DFT results

crystal	symmetry	case	theory	remark	result	experiment
Sn3Si3N8	R-3m	-	r2SCAN meta-GGA	-	heat of formation -0.39 eV/atom	-
monoclinic Sr2Zn3CdO6	C2	-	HISS+SOC	doubtful	harmonic mean of the directional hole effective masses 1.012 m₀	-
tetragonal Ga2AlNP2	I-4m2	-	r2SCAN+rVV10	-	heat of formation -0.45 eV/atom	-
monoclinic Zn2Sn2Bi3As	C2	-	PET-MAD-S 1.6 (machine-learned potential)	-	bulk modulus B0 42 GPa	-
tetragonal MgYPt2	P4/mmm	-	HSE06 hybrid DFT	-	DOS within ~0.2 eV of EF 0.230 states/eV per atom; ⟨vF⟩ 8.763 10⁵ m/s; G_VRH 45.33 GPa; modulus of elasticity (Hill average) 120.9 GPa; C11 162.7 GPa; C12 108.8 GPa	-
tetragonal LaBiCu2O2Te2	P4mm	-	DFT (PBEsol)	-	cell volume per atom 19.3 Å³/atom	-
orthorhombic Ti3Al5	Pmmm	-	SCAN	-	DOS within ~0.2 eV of EF 0.534 states/eV per atom	-
KAgTiF6	P312	-	BLYP	-	lowest zone-centre optic mode frequency (negative when imaginary) 26.41 cm^-1	-
hexagonal KBC	P-6m2	-	DFT-LDA	-	calculated VBM–CBM gap 0.00 eV	-
monoclinic Sb4Te4SeS	P2/m	-	r2SCAN+D3(BJ)	-	calculated VBM–CBM gap 0.24 eV	-
Fe4Al3	I4/mmm	+4.5% uniaxial strain along [001]	PET-OMat-S (machine-learned potential)	-	cell volume per atom 12.6 Å³/atom	-
Ti3MoRu2	Cmmm	-	DFT (PBEsol)	-	lowest zone-centre optic mode frequency (negative when imaginary) 145.2 cm^-1	-
rhombohedral PbZn4S4Te	R3m	-	r2SCAN+rVV10	-	heat of formation -0.74 eV/atom	-
orthorhombic Nb4CN3	Pmm2	-	DFT (PBEsol)	-	cell volume per atom 10.8 Å³/atom	-
tetragonal BSi2As	I-42d	-	MACE-MPA-0 (machine-learned potential)	-	G_VRH 43.45 GPa; modulus of elasticity (Hill average) 110.1 GPa; C11 114.0 GPa; C12 55.31 GPa; C13 60.96 GPa; C33 127.9 GPa	-
SnCd2SSe2	P3m1	-	DFT-LDA	-	DOS within ~0.2 eV of EF 0.108 states/eV per atom	-
hexagonal ScAuGe	P6_3mc	[11-20] axis strained uniaxially by +1%	MACE-MPA-0 (machine-learned potential)	-	cell volume per atom 18.9 Å³/atom	unstrained ScAuGe (P63mc): volume 18.34 Å³/atom (diffraction)
trigonal TiW3S6Te2	P3m1	-	DFT (PBEsol)	-	DOS within ~0.4 eV of EF 0.172 states/eV per atom	-
monoclinic Ca2InSbO6	C2/m	biaxially strained by +0.8% in the (100) plane	DFT (PBEsol)	-	calculated Eg (direct) 2.356 eV	unstrained Ca2InSbO6 (P21/c): band gap 4.5 eV (powder, diffuse reflectance)
orthorhombic Sc2HfP2	Immm	-	HSE06 hybrid DFT	-	Debye temperature derived from elastic moduli 358.5 K	-
Zr2FeGe	P21/m	-	SevenNet-0 (machine-learned potential)	without LO-TO splitting	maximum zone-center phonon frequency (no LO-TO splitting) 258 cm^-1	-
tetragonal Sr4Sb2O	I4mm	biaxially strained by -1.2% in the (001) plane	BLYP	-	calculated VBM–CBM gap 1.14 eV	-
orthorhombic BeCd3Te4	Amm2	-	DFT (PBEsol)	without LO-TO splitting	maximum zone-center phonon frequency (no LO-TO splitting) 405 cm^-1	-
trigonal GaAlNAs	P3m1	-	r2SCAN meta-GGA	without LO-TO splitting	maximum zone-center phonon frequency (no LO-TO splitting) 720 cm^-1	-